Computed values

[PBE0@PBE] tetragonal InGa₂N₃ (I4̄m2), +2% uniaxial strain along [001]: calculated smallest direct gap = 2.353 eV
[DFT (PBE)] rhombohedral PbCdSeTe (R3m), at 6 GPa (remark: doubtful: the gap is so narrow that the bands may be crossed or inverted): calculated smallest direct gap = 0.898 eV
[HSE03] hexagonal InGaS₂ (P6̄m2): calculated smallest direct gap = 1.751 eV
[DFT (r2SCAN)] tetragonal LaYGa₂O₆ (P4/mmm): calculated smallest direct gap = 3.628 eV
[r2SCAN+rVV10] WMoS4 (P-6m2), +3.6% uniaxial strain along [0001]: calculated smallest direct gap = 1.588 eV [lab value: unstrained Mo0.5W0.5S2 (alloy, 2H, P63/mmc): smallest direct gap 1.94 eV (80 K, reflectance spectroscopy)]
[GW (G₀W₀@PBE)] 3R-WS2 (R3m): calculated smallest direct gap = 2.406 eV [lab value: smallest direct gap 2.06 eV (3R, 77 K, A exciton transition energy, exciton binding not added)]
[HSE06@PBE] orthorhombic HfSiO₄ (Ima2), -0.5% uniaxial strain along [100]: calculated smallest direct gap = 6.085 eV
[HSE06@PBE] rhombohedral Al₂CS (R3m), -3.6% biaxial strain in the (0001) plane, other dimensions held: calculated smallest direct gap = 2.587 eV
[DFT-LDA] SiI3 (C2/m): calculated smallest direct gap = 2.564 eV
[GW (G₀W₀@PBE)] galena (PbS) (Fm-3m): calculated smallest direct gap = 0.603 eV [lab value: smallest direct gap 0.41 eV (rocksalt, 300 K, direct)]
[PW91] BaBrI, atomically thin sheet: calculated smallest direct gap = 4.684 eV
[hybrid DFT (HSE06)] příbramite (CuSbSe₂), +3% biaxial strain in the (001) plane, other dimensions held: calculated smallest direct gap = 1.097 eV